orthorhombic Pd1 Pt1 [Pmmn, orthorhombic] by SevenNet-l3i5 (machine-learned potential) -> volume 16 Å³/atom
Si4C3Ge [Pm] by r²SCAN -> volume 13 Å³/atom
orthorhombic Al4 Nb1 Pt2 Ta2 [C222, orthorhombic], P = 4 GPa by HSE06 -> volume 16 Å³/atom
orthorhombic Al2 Fe1 Mn3 V2 [Fmmm, orthorhombic] by PBEsol (remark: doubtful) -> volume 12 Å³/atom
Ga4Al2N5P [Cm], at 4 GPa by r²SCAN -> volume 12 Å³/atom
orthorhombic Co1 Rh1 Ru6 Sc8 [Cmmm, orthorhombic] by PBEsol -> volume 16 Å³/atom
monoclinic C₈H₂Cl₄O₄ [C2/m, monoclinic], P = 6 GPa by BEEF-vdW -> volume 12 Å³/atom
orthorhombic Co5 Ru1 W2 [Amm2, orthorhombic], +3% uniaxial strain parallel to [010] by LDA -> volume 12 Å³/atom
monoclinic Ag1 Bi2 F8 [C2/m, monoclinic], P = 15 GPa by r²SCAN -> volume 11 Å³/atom
tetragonal Ga4 Mn1 Pt5 [P4/mmm, tetragonal] by MACE-MPA-0 (machine-learned potential) -> volume 15 Å³/atom
tetragonal scheelite lutetium niobate, (001)-plane biaxial strain: +1.6% by SevenNet-l3i5 (machine-learned potential) -> volume 12 Å³/atom
rhombohedral La1 O6 Pb2 Ta1 [R3̄, rhombohedral] by HSE06 -> volume 16 Å³/atom
SrAuPb2Ge [I4mm] by PBEsol -> volume 27 Å³/atom
SbBSe [R-3m] by rVV10 -> volume 20 Å³/atom
tetragonal Al1 In1 Ni2 Ta2 [P4̄m2, tetragonal] by LDA -> volume 16 Å³/atom
InBiNb2O8 [I-4] by CHGNet 0.3.0+D3(BJ) (machine-learned potential) -> volume 13 Å³/atom
Ag3HfF7 [Cm] by SevenNet-l3i5 (machine-learned potential) -> volume 16 Å³/atom
half-Heusler URhSb by PBEsol -> volume 23 Å³/atom
tetragonal Mo1 Nb2 Ru1 [P4/mmm, tetragonal] by PET-OMat-S (machine-learned potential) -> volume 17 Å³/atom
Ga3AlN2As2 [Pm], +1% biaxial strain in the (001) plane by r²SCAN -> volume 16 Å³/atom
zinc silicate-V, (001)-plane biaxial strain: -1.5% by PET-OMAD-S (machine-learned potential) -> volume 10 Å³/atom [measured: unstrained Zn2SiO4 (Imma): volume = 9.90 Å³/atom (diffraction)]
PdTa2O6 [P42/mnm] by r²SCAN -> volume 12 Å³/atom
hexagonal As1 Sb1 Sc2 [P6₃/mmc, hexagonal] by AM05 -> volume 22 Å³/atom
Mg4La4N4SO3 [Cm], +4.5% biaxial strain in the (001) plane by PET-OMAD-S+D3(BJ) (machine-learned potential) -> volume 17 Å³/atom
rhombohedral Ag1 Al4 Ir1 Ni2 [R3̄m, rhombohedral] by PBEsol -> volume 13 Å³/atom
LaTeSe2O [P4/nmm], +1.5% biaxial strain in the (001) plane by PBEsol -> volume 24 Å³/atom
trigonal C3 N3 Nb5 W1 [P3m1, trigonal], (101̄0)-plane biaxial strain: -1.5% by r²SCAN -> volume 11 Å³/atom
monoclinic As1 In2 N8 P1 Zn4 [Pm, monoclinic] by PBEsol -> volume 12 Å³/atom
trigonal Br1 Rh1 Se1 [P3m1, trigonal] by rev-vdW-DF2 -> volume 22 Å³/atom
Sn4PbSe5 [I4/m] by r²SCAN -> volume 28 Å³/atom
rhombohedral Ba1 Br6 Ni1 [R3̄m, rhombohedral] by r²SCAN -> volume 29 Å³/atom
orthorhombic Ge2 O8 Si1 Ti1 [Cmmm, orthorhombic] by PBEsol -> volume 9 Å³/atom